DFT results

crystal; space group; case; functional; remark; volume [Å³ per atom]; lab value
V10Sn3Si3; P-62m, #189; -2.4% equibiaxial strain in (10-10); r²SCAN; -; 15; -
potassium nitrate; R3m, #160; -; PET-OMAD-S+D3(BJ) (machine-learned potential); -; 14; volume 15.04 Å³/atom (123 K, diffraction)
NiAs-type nickel(II) telluride; P63/mmc, #194; -; PW91; -; 19; volume 18.15 Å³/atom (diffraction)
Al4SbPS3; P-6m2, #187; -; PET-OMat-S+D3(BJ) (machine-learned potential); -; 20; -
Sn2HfTiO6; Amm2, #38; -; PW91; -; 14; -
Mg2Ni; Fm-3m, #225; -; PBE; -; 19; Mg2Ni (P6222): volume 17.17 Å³/atom (diffraction)
MnAs2O6; P-31m, #162; -; PET-OMat-S (machine-learned potential); -; 11; -
HfVO4; Pc, #7; -; SevenNet-0 (machine-learned potential); -; 11; -
In7AlN8; P-42m, #111; -; r²SCAN; -; 15; -
TaSbO5; I4mm, #107; -; PBEsol; -; 19; -
cubic barium stannate; -; -; PBEsol; -; 14; volume 13.87 Å³/atom (diffraction)
In2Ga2AsSb3; Cm; -; PET-OMat-S+D3(BJ) (machine-learned potential); -; 30; -
Li8SnO6; R-3; -; PET-OMat-S (machine-learned potential); -; 9; volume 8.77 Å³/atom (diffraction)
sodium tantalate; R3c, #161; -; r²SCAN; -; 12; NaTaO3 (Pnma): volume 12.54 Å³/atom (diffraction)
cubic strontium stannate; Pm-3m, #221; -; PBEsol; -; 13; SrSnO3 (Pnma): volume 13.07 Å³/atom (diffraction)
YSc2N3; P-3m1, #164; +1% equibiaxial strain in (10-10); PBEsol; -; 12; -
In3PAs2; P3m1, #156; +3% equibiaxial strain in (0001); RPBE; -; 31; -
W3Zr2N5; R-3m, #166; -; MACE-MPA-0 (machine-learned potential); -; 11; -
Zn5Se3Te2; Imm2, #44; -; PBEsol; -; 24; -
RuPdIr2Ge4; Pm, #6; -; PBE; -; 16; -
Sr3AsCl3; Pm-3m, #221; -; PET-OMat-S+D3(BJ) (machine-learned potential); -; 32; -
molybdenum diphosphide; C2/m, #12; -; SevenNet-0 (machine-learned potential); -; 15; -
NiCu2Al; P2/m, #10; +1.2% equibiaxial strain in (010); PBEsol; -; 12; -
GeSiO4; C2, #5; -; PBEsol; -; 16; -
Pb2SeTe; Pm, #6; -3% equibiaxial strain in (010); PET-MAD-S 1.6 (machine-learned potential); -; 31; -
GeZnO2; P4mm, #99; at p = 6 GPa; rev-vdW-DF2; -; 13; -
Ru2ZrN3; I4/mmm, #139; -; PBEsol; -; 10; -
Sn5C4Ge; R3m, #160; at p = 5 GPa; SevenNet-0 (machine-learned potential); -; 18; -
Sr2ZrRuO6; I4/m; -; PBE; -; 13; -
Cd3PSb; Cmme, #67; -; PET-OMat-S (machine-learned potential); -; 28; -
indium; I4/mmm, #139; -; MACE-MPA-0 (machine-learned potential); doubtful; 27; volume 26.02 Å³/atom (diffraction)
AlSbP2I2; P2/m; -; PBEsol; -; 26; -